Calculated properties

Zr4Mo (space group I4/m) by DFT (PBEsol) => resistivity at 300 K 55.8 μΩ cm
RhAl3S6 (space group R-3) by HSE06 hybrid DFT => volume 17.4 Å³ per atom
Hf6NiGe2 (space group P-62m), uniaxial [0001] strain of +1% by r2SCAN meta-GGA => volume 19.0 Å³ per atom
GeBiTe2Se (space group C2), ε_biax = -1% in the (001) plane by r2SCAN+D3(BJ) => energy relative to the unstrained cell 1.539 meV/atom, mean in-plane stress, positive in tension -0.768 GPa
Ba2CaSnTe4 (space group P2/m) by DFT (PBEsol) (remark: without LO-TO splitting) => highest zone-center phonon frequency 171 cm⁻¹
NbMnRuIr (space group F-43m), +1% biaxial strain in the (111) plane by r2SCAN meta-GGA => density of states within about 0.2 eV of the Fermi level 0.179 states/eV per atom, mean Fermi velocity 4.972 10⁵ m/s, spin polarisation near the Fermi level 0.38 %, largest spin moment on one atom 4.061 μB, energy relative to the unstrained cell 4.162 meV/atom, mean in-plane stress, positive in tension 4.353 GPa
ordered Hg0.4Zn0.6S0.8Se0.2 (space group R3m) by r2SCAN meta-GGA => lowest optical phonon at the zone centre (negative if imaginary) 16.39 cm⁻¹
Ir3Ga2Al (space group P4/mmm) by DFT (PBEsol) (remark: without LO-TO splitting) => highest zone-center phonon frequency 376 cm⁻¹
MgCdHgCuO4 (space group Cm) by HSE06 hybrid DFT => net magnetic moment 0.12 μB per atom
MgBeZn2S4 (space group R3m) by r2SCAN+SOC => computed band gap 3.30 eV
Mo2N (dimolybdenum nitride) (space group P63/mmc) by r2SCAN meta-GGA => volume 12.0 Å³ per atom [measured: Mo2N (I41/amd): volume 11.76 Å³/atom (diffraction)]
Sc2Ni2Ge (space group Immm) by AM05 => density of states within about 0.2 eV of the Fermi level 0.788 states/eV per atom
K2NaIrH6 (space group Fm-3m) by PET-MAD-S 1.6 (machine-learned potential) => formation energy -0.44 eV per atom
TaRh2Cu (space group P4/mmm) by PET-OMat-S (machine-learned potential) => formation energy -0.44 eV per atom
Cd2MnS3 (space group P63mc), +3% equibiaxial strain in (11-20), other strain components zero by PET-OMat-S (machine-learned potential) (remark: not the ground state) => lowest optical phonon at the zone centre (negative if imaginary) 26.77 cm⁻¹
Nb4Ru3Al (space group P4/mmm) by PET-OMAD-S (machine-learned potential) => shear modulus (Hill average) 61.59 GPa, Young's modulus (Hill average) 166.8 GPa, elastic constant C11 306.0 GPa, elastic constant C12 119.9 GPa, elastic constant C13 160.9 GPa, elastic constant C33 228.2 GPa